Simulation summary

compound	symmetry	case	theory	remark	volume [Å³ per atom]	observed
tetragonal BaZn2GeSn	No. 107	-	HSE06	-	24.0	-
tetragonal NaH2N	No. 113	-1.5% biaxial strain in the (001) plane	HSE06+D3	-	9.4	unstrained NaH2N (Fddd): volume = 11.79 Å³/atom (diffraction)
rhombohedral YScO3	No. 161	-	SCAN+rVV10	-	12.8	-
hexagonal SrCuGe	No. 194	-	r2SCAN+D3(BJ)-ATM	-	23.1	-
BaTeF6	C2/m	-	r2SCAN	-	25.4	BaTeF6 (Fdd2): volume = 16.11 Å³/atom (diffraction)
monoclinic Ni4AgSb	No. 12	-	MACE-MPA-0 (machine-learned potential)	-	13.4	-
rhombohedral Pb3CdSe2Te2	No. 160	-	LDA	-	28.4	-
tetragonal In2Ga2BAs5	No. 119	+3% uniaxial strain along [110]	GFN1-xTB (tight binding)	-	22.5	-
tetragonal Fr2MoOCl5	No. 107	-	PBEsol	-	30.4	-
pyrite-type PbO2	-	-	LDA	-	12.4	PbO2 (P42/mnm): volume = 13.88 Å³/atom (diffraction)
tetragonal Ga4AsSb3	No. 121	-	B3PW91	-	27.5	-
tetragonal Hf2MoAu	No. 123	-	HSE06	-	18.8	-
TaC	Cmcm	-	r2SCAN	-	12.3	TaC (Fm-3m): volume = 11.04 Å³/atom (diffraction)
orthorhombic HfSi	No. 63	-	LDA	-	16.3	HfSi (Pnma): volume = 16.97 Å³/atom (diffraction)
tetragonal Ga2SeI4	No. 139	-	PET-OMAD-S (machine-learned potential)	-	34.1	-
RbCdClBr2	P21/m	+0.75% biaxial strain in the (001) plane	PBEsol	-	31.8	-
tetragonal TiAu4Al3	No. 123	-	HSE06	-	16.3	-
cubic InZn2Sn	No. 225	-	PET-OMAD-S (machine-learned potential)	-	20.6	-
hexagonal CdS	-	+1.5% biaxial strain in the (0001) plane	LDA	-	24.4	unstrained CdS (P63mc): volume = 25.12 Å³/atom (diffraction)
orthorhombic Co10SiGe	No. 44	-	MACE-MPA-0 (machine-learned potential)	-	11.0	-
orthorhombic TaSi3CGe3	No. 25	-	LDA	-	18.4	-
cubic PtMn	No. 221	-	PBEsol	not the ground state	14.6	PtMn (P4/mmm): volume = 14.66 Å³/atom (diffraction)
CsMgAuTe2	Cmme	-	PET-OMat-S (machine-learned potential)	-	37.6	-
tetragonal YScSi	No. 129	-	HSEsol	-	22.3	-
Hf6TeSe3	Amm2	+0.5% biaxial strain in the (001) plane	HSE06+D3(BJ)	-	20.8	-
monoclinic Ag6In	No. 12	-	r2SCAN	-	17.9	-
monoclinic Sc2CuAgSe4	No. 8	-	r2SCAN	-	22.3	-
orthorhombic Al2Te5	No. 36	-1% biaxial strain in the (001) plane	LDA	-	30.8	-
monoclinic Mg2Si2PSbAs2	No. 5	+3% biaxial strain in the (001) plane	PBEsol	-	24.9	-
orthorhombic TiSi3C4	No. 38	+1% biaxial strain in the (001) plane	PBEsol	-	11.1	-
tetragonal Gd3ZrO	No. 115	-1.5% uniaxial strain along [001]	r2SCAN	doubtful: the cells may be in different spin or electronic states, so their differences needn't come from the stated change	23.3	-
monoclinic Pb2GeSiO8	No. 12	-	r2SCAN+rVV10	-	11.0	-